Calculated properties

formula & space group & system & theory & remark & result & experiment \\
\hline
NpAl₃ & #221 & +4.5% uniaxial strain along [110] & DFT-HSE06 & not the ground state & density of states within about 0.2 eV of the Fermi level 0.363 states/eV per atom; spin polarisation near the Fermi level -14.35 %; largest spin moment on one atom 3.623 μB; energy relative to the unstrained cell -107.4 meV/atom; uniaxial stress, positive in tension 3.736 GPa & unstrained NpAl3 (Pm-3m): ordered moment = 1.3 μB (polycrystal, for Np, neutron diffraction and 237Np Mössbauer spectroscopy) \\
Fe5Co2Ni & Cmm2 & - & DFT-r2SCAN & - & density of states within about 0.2 eV of the Fermi level 0.666 states/eV per atom; spin polarisation near the Fermi level -60.50 %; largest spin moment on one atom 2.727 μB & - \\